SCAN run on Ir2RhCu in I-4m2 finished: density of states within about 0.2 eV of the Fermi energy = 0.926 states/eV per atom, average electron speed at the Fermi level = 3.945 10⁵ m/s
r²SCAN run on CsCl-type VRu, +3% uniaxial strain along [111] finished: density of states within about 0.2 eV of the Fermi energy = 1.567 states/eV per atom, average electron speed at the Fermi level = 3.094 10⁵ m/s, E_strained − E_unstrained = 9.385 meV atom⁻¹, uniaxial stress σ (positive in tension) = 7.347 GPa
r2SCAN+D3(BJ) run on monoclinic Nb2CdCl6 in C2/m finished: density of states within about 0.2 eV of the Fermi energy = 0.301 states/eV per atom
TM run on Al3InSe4 in Pm-3m, +1.6% uniaxial strain along [110] (remark: doubtful) finished: density of states within about 0.2 eV of the Fermi energy = 0.468 states/eV per atom
DFT-LDA run on tetragonal SrYIn4 in I-4m2 finished: density of states within about 0.2 eV of the Fermi energy = 0.618 states/eV per atom
DFT-LDA run on tetragonal NiCuIn4 in P4/mmm, on the lattice of NiAuIn4 finished: density of states within about 0.2 eV of the Fermi energy = 0.372 states/eV per atom
DFT-LDA run on CaPtSi3 in I4mm finished: density of states within about 0.2 eV of the Fermi energy = 0.278 states/eV per atom
DFT-LDA run on cubic MgYPdAu in F-43m finished: density of states within about 0.2 eV of the Fermi energy = 0.583 states/eV per atom, average electron speed at the Fermi level = 6.642 10⁵ m/s
GGA-PBEsol run on trigonal ZnLaPt2Al2 in P-3m1, on the lattice of MgLaPt2Al2 finished: density of states within about 0.2 eV of the Fermi energy = 0.535 states/eV per atom
r²SCAN run on cubic boron monophosphide in Fm-3m finished: density of states within about 0.2 eV of the Fermi energy = 0.352 states/eV per atom, average electron speed at the Fermi level = 11.72 10⁵ m/s, total energy per atom referenced to the zinc-blende (B3) structure = 1206 meV atom⁻¹
HSE run on cubic IrNi in Pm-3m, on the lattice of IrAl finished: density of states within about 0.2 eV of the Fermi energy = 0.604 states/eV per atom, spin polarization ratio near the Fermi energy = -48.41 %, largest local magnetic moment (spin contribution) = 1.309 Bohr magnetons
MS0 run on Ti2ZnN in P63/mmc, +2.4% uniaxial strain along [1-100], other dimensions held finished: density of states within about 0.2 eV of the Fermi energy = 0.443 states/eV per atom
optB88-vdW run on tetragonal La2Co4ZnGe3 in P-4m2 finished: density of states within about 0.2 eV of the Fermi energy = 0.968 states/eV per atom
r2SCAN+SOC run on TaMoInC in P-6m2 finished: density of states within about 0.2 eV of the Fermi energy = 0.471 states/eV per atom
LAK run on tetragonal HfTiNbN3 in I4mm, at 4.5 GPa finished: density of states within about 0.2 eV of the Fermi energy = 0.307 states/eV per atom
GGA-PBEsol run on orthorhombic NbTaCo in Imma finished: density of states within about 0.2 eV of the Fermi energy = 1.243 states/eV per atom, polycrystalline shear modulus in the Voigt-Reuss-Hill approximation = 75.76 GPa, isotropic Young's modulus in the Voigt–Reuss–Hill (VRH) scheme = 203.7 GPa, isotropic Poisson ratio (VRH) = 0.345, longitudinal wave speed cL in a polycrystal = 5.155 km/s, S-wave velocity of the polycrystalline material = 2.510 km/s
HISS run on AlPt2In in Cmcm, on the lattice of MgPt2In finished: density of states within about 0.2 eV of the Fermi energy = 0.284 states/eV per atom
GGA-PBEsol run on cubic chromium monocarbide in Fm-3m finished: density of states within about 0.2 eV of the Fermi energy = 1.092 states/eV per atom, average electron speed at the Fermi level = 2.759 10⁵ m/s, spin polarization ratio near the Fermi energy = 38.66 %, largest local magnetic moment (spin contribution) = 0.707 Bohr magnetons
HSE03 run on Rh2Ni2Mg3In in Fmmm, +1.5% biaxial strain in the (100) plane finished: density of states within about 0.2 eV of the Fermi energy = 0.196 states/eV per atom, E_strained − E_unstrained = 3.970 meV atom⁻¹, average in-plane normal stress (+ tensile, − compressive) = 2.984 GPa
TM run on tetragonal ZnSb2 in I4_122 finished: density of states within about 0.2 eV of the Fermi energy = 0.060 states/eV per atom
vdW-DF2 run on Ag2NiGeS4 in I-4 finished: density of states within about 0.2 eV of the Fermi energy = 0.491 states/eV per atom, spin polarization ratio near the Fermi energy = -80.66 %, largest local magnetic moment (spin contribution) = 1.144 Bohr magnetons
MVS run on L12 FePt3 in Pm-3m, +0.8% biaxial strain in the (001) plane (remark: not the ground state) finished: density of states within about 0.2 eV of the Fermi energy = 0.593 states/eV per atom, average electron speed at the Fermi level = 4.530 10⁵ m/s, spin polarization ratio near the Fermi energy = -54.09 %, largest local magnetic moment (spin contribution) = 3.520 Bohr magnetons [expt.: unstrained FePt3 (Pm-3m): ordered moment = 3.3 μB (for Fe, neutron diffraction)]
TPSS run on cubic MgPd2Cu in Fm-3m finished: density of states within about 0.2 eV of the Fermi energy = 0.180 states/eV per atom, average electron speed at the Fermi level = 9.595 10⁵ m/s
DFT-LDA run on orthorhombic cobalt monogermanide in Pnma, -1% biaxial strain in the (010) plane finished: density of states within about 0.2 eV of the Fermi energy = 0.824 states/eV per atom